DFT results

Task: estimate the rev-vdW-DF2 result for cubic Hf3NbN4 [#221].
Answer: density of states within about 0.2 eV of the Fermi level 0.403 states/eV per atom

Q: What does PET-OMAD-S (machine-learned potential) give for rhombohedral TiSiC2 [#160] (+1.6% [0001] uniaxial strain, lateral dimensions fixed) (remark: without LO-TO splitting)?
A: The top optical phonon is 723 cm-1.

Q: What does PBE give for trigonal NiSiN2 [#156] (under +4.5% shear between [11-20] and [0001]) (remark: doubtful: it includes the strain energy of another functional's geometry)?
A: The energy relative to the unstrained cell is 3.923 meV/atom.

Task: estimate the PBEsol result for trigonal AgAu6In5 [#156].
Answer: density of states within about 0.4 eV of the Fermi level 0.337 states/eV per atom

Q: What does PBEsol give for trigonal ordered Ga0.75Al0.25As [#156] (biaxially strained by +1.5% in the (0001) plane) (remark: doubtful)?
A: The energy relative to the unstrained cell is 5.061 meV/atom.

Task: estimate the r2SCAN+SOC result for tetragonal MoWO5 [#107] (under 9 GPa).
Answer: volume 16 Å³/atom

Q: What does PBE give for orthorhombic W2MoO9 [#65]?
A: The volume is 15 Å³/atom.

Task: estimate the PBE+SOC result for orthorhombic ZrNb4N5 [#71].
Answer: density of states within about 0.2 eV of the Fermi level 0.358 states/eV per atom

Task: estimate the PBEsol result for SiZr3O8 [Pmm2] (remark: doubtful: it includes the strain energy of another functional's geometry).
Answer: energy of formation -3.1 eV/atom

Task: estimate the rigid-ion Morse (force field) result for tetragonal ZrO2 (zirconium oxide) [#137] (remark: doubtful: this method may have relaxed the cell to another structure than the given one).
Answer: volume 11 Å³/atom
Measurements on it find a volume of 11.16 Å³/atom (diffraction).

Q: What does PBE give for tetragonal ordered Sc0.5In0.5N [#123] (remark: doubtful)?
A: The static permittivity is 77.

Q: What does WC give for tetragonal GeZrO4 [#115] (remark: doubtful)?
A: The hole mass (harmonic mean over directions) is 1.511 m_e.

Q: What does SevenNet-0+D3(BJ) (machine-learned potential) give for rhombohedral ordered In0.5Al0.5Sb [#160] (-3% axial strain in the [0001] direction)?
A: The volume is 32 Å³/atom.

Task: estimate the PET-MAD-S 1.6 (machine-learned potential) result for tetragonal MgScS2I [#119] (biaxially strained by +1.5% in the (001) plane).
Answer: volume 27 Å³/atom

Task: estimate the PBE+U result for CrTaO3F2 [Cmcm].
Answer: net moment 0.4 μB/atom

Q: What does PBEsol give for monoclinic Co3NiSi8 [#12] (-3.6% [001] uniaxial strain, lateral dimensions fixed)?
A: The density of states within about 0.4 eV of the Fermi level is 0.253 states/eV per atom, the energy relative to the unstrained cell is 16.59 meV/atom and the uniaxial stress, positive in tension is -12.26 GPa.